Simulation summary

Crystal, Space group, System, Method, Result, observed
Cd4BeTe5, Imm2, "light: lamp, lifetime: 1, gap: HSE06, bands: semilocal", AMSET (on r2SCAN's bands), electron mobility in the cell 464.4 cm2/V·s; μ_p in the cell 73.2 cm2/V·s, -
BaP3, No. 14, -, "diffusion Monte Carlo on cohesion (with LDA's fixed nodes, against r2SCAN)", DMC correction to E_coh -0.12 eV atom⁻¹, -
TaAg2 (11-20), No. 191, -, r2SCAN meta-GGA, work function 4.97 eV, -
ordered MgTe0.5Se0.5, No. 160, -, the RPA on two polymorphs (on r2SCAN's orbitals), energy above the other polymorph in the random phase approximation 26 meV per atom, -
C14 TiZn2 (10-12), No. 194, -, r2SCAN meta-GGA, surface energy γ 1.84 J/m2, -
wurtzite beryllia, -, -, "diffusion Monte Carlo on cohesion (with LDA's fixed nodes, against r2SCAN)", DMC correction to E_coh -0.18 eV atom⁻¹, -
aluminum tetraoxycarbide, No. 36, -, SCAN, density ρ 2.76 g/cm³, -
SrSm3Mn4O12, No. 6, -, r2SCAN meta-GGA, density ρ 6.94 g/cm³; energy relative to competing phases -9 meV per atom; electronic DOS g(E_F) 0.10 per eV per atom, -
CsLi2(OH)3, No. 11, -, HSE06 hybrid DFT, calculated smallest valence-to-conduction band separation at the same k-point 6.15 eV, -
Bi12GeO20, No. 197, -, r2SCAN meta-GGA, heat of formation -1.36 eV atom⁻¹, -
AgSnF6, P-1, start: HSE06, spin-polarised G0W0 from HSE06, separation between the conduction band edge and the lowest unoccupied d level in G₀W₀ starting from HSE06 0.00 eV, -
Mn4Co8Ga3Ge, No. 166, -, r2SCAN meta-GGA, G-modulus 106 GPa; Young's modulus 269 GPa, -
sodium indate, No. 166, -, r2SCAN meta-GGA, G-modulus 64 GPa; Young's modulus 159 GPa, -
argyrodite Li6O(PO4)Cl, -, -, the RPA on the volume (on r2SCAN's orbitals), RPA atomic volume 10.57 Å³ per atom, -
LaRuSi, No. 129, -, r2SCAN meta-GGA, volume per atom 21.6 Å³ per atom, volume 20.92 Å³/atom (diffraction)
RbSc2F7, Cmmm, -, HSE06 hybrid DFT, calculated E_g 8.29 eV, -